Computed values

We ran rVV10 on C<sub>5</sub>FeO<sub>5</sub> (C2/c, No. 15) (under 2 GPa pressure) and found that its average volume per atom is 13 A^3/atom. In the lab, C5FeO5 (C2/c) at ambient pressure shows a volume of 16.01 Å³/atom (diffraction).
We ran r²SCAN+rVV10 on P2SSe2 (C2/m) (at 0.5 GPa) (remark: doubtful) and found that its electron band mass is 0.32 mₑ.
We ran r2SCAN on Ta<sub>3</sub>Pd<sub>2</sub> (I4/mmm, No. 139) (+3% (100) biaxial strain) and found that its near-Fermi-level density of states (DOS, window half-width ≈ 0.2 eV) is 0.678 states/eV per atom, its E<sub>strain</sub> is 9.084 meV per atom and its avg. in-plane stress (+ = tension) is 2.109 GPa.
When CdHg<sub>3</sub>Zn<sub>3</sub>Te<sub>7</sub> (R3m, No. 160) is calculated with r2SCAN, the average volume per atom is 32 A^3/atom.